H12 N3 O1 P1 Sn6 in R3m, rhombohedral
functional: HSE06+D3
volume: 17 Å³ per atom

TiWRu3Co3 in P-4m2, +2% biaxial strain in the (100) plane
functional: r2SCAN
volume: 13 Å³ per atom

Bi3 Sb1 Te6 in R-3m, rhombohedral, at 6 GPa
functional: rev-vdW-DF2
volume: 30 Å³ per atom

Mo1 S6 Se2 Sn3 in C2/m, monoclinic, at 3 GPa
functional: PBEsol
volume: 22 Å³ per atom

manganese antimonide in Cmcm, orthorhombic
functional: PBEsol
volume: 19 Å³ per atom
measured: MnSb (P63/mmc): volume 21.42 Å³/atom (diffraction)

Al1 Co1 Ni1 Ti1 in P4_222, tetragonal
functional: PBEsol
volume: 12 Å³ per atom

Al5 Co4 Ru1 in P4/mmm, tetragonal
functional: r2SCAN
volume: 12 Å³ per atom

Ru3 V1 in Imm2, orthorhombic
functional: PET-OMat-S (machine-learned potential)
volume: 14 Å³ per atom